Computed values

formula, space group, case, functional, remark, theoretical electronic band gap [eV], experiment
orthorhombic PtPd5GeSi2, Amm2, -, HSE06 hybrid DFT, -, 0.0, -
MgGePAs, I212121, -, HSE06 hybrid DFT, -, 2.0, -
tetragonal Ba2SrRuO6, I4/m, biaxially strained by -1.5% in the (001) plane, DFT-LDA, not the ground state, 0.0, -
BaMgC4, Cmmm, on the lattice of CaMgC4, HSE12, -, 1.9, -
trigonal Mg2Pd3Sb, P-3m1, biaxially strained by +1.2% in the (0001) plane, HSEsol, -, 0.0, -
cubic Hf2IrPd, Fm-3m, lattice parameters set to Hf2MnPd values, r2SCAN meta-GGA, -, 0.0, -
orthorhombic ordered Ge1.5Si1.5C, Pmm2, -, HSE06 hybrid DFT, -, 0.4, -
Sc2ZnGa, P4/mmm, -, r2SCAN+rVV10, -, 0.0, -
Mg2Si, Fm-3m, +3% biaxial strain in the (110) plane, B3LYP, -, 1.0, unstrained Mg2Si (Fm-3m): band gap = 0.8 eV (approximate value)
tetragonal LiAlSiSe4, I-4, -, HSE06 hybrid DFT, -, 3.7, -
LaC8, P6/mmm, -, N12-SX, -, 0.0, -
Ga2TeSe, Pm, -, HSE06+D3(BJ), -, 0.9, "GaTe0.5Se0.5 (alloy, monoclinic, C2/m): band gap = 1.8 eV (nanostructure, photoluminescence)"
rhombohedral HfTiNi2Ge2, R3m, -, DFT-LDA, -, 0.6, -
orthorhombic ordered CaSe0.25Te0.75, Cmmm, -, WC, -, 1.4, -
CdHg2BeS4, Cm, -, r2SCAN meta-GGA, -, 1.0, -
rhombohedral NaYIn2Cl6, R3, -, GW (G0W0 from HSE06), -, 6.0, -
rhombohedral Be3Cd5S8, R3m, -, HSE06 hybrid DFT, -, 2.6, -
orthorhombic Zr3VCN, Imm2, lattice parameters set to Ti3VCN values, HSE06 hybrid DFT, -, 0.0, -
tetragonal AgAlS2, P-4m2, under 1 GPa, rev-vdW-DF2, -, 1.5, "AgAlS2 (I-42d) at ambient pressure: band gap = 3.13 eV (single crystal, room-temperature gap)"
CdAg5, P4/mmm, -, DFT (PBEsol), -, 0.0, -
La2C, P4/mmm, -, WC, -, 0.0, -
brownmillerite-type Sr2In2O5, -, biaxially strained by -1.2% in the (100) plane, HSE06 hybrid DFT, -, 2.3, -
rhombohedral CaYSeS, R3m, applied [0001]–[1-100] shear of +2.4%, HSE06 hybrid DFT, -, 0.0, -
Sr4SbCl5, Immm, -, evGW@r2SCAN, -, 3.3, -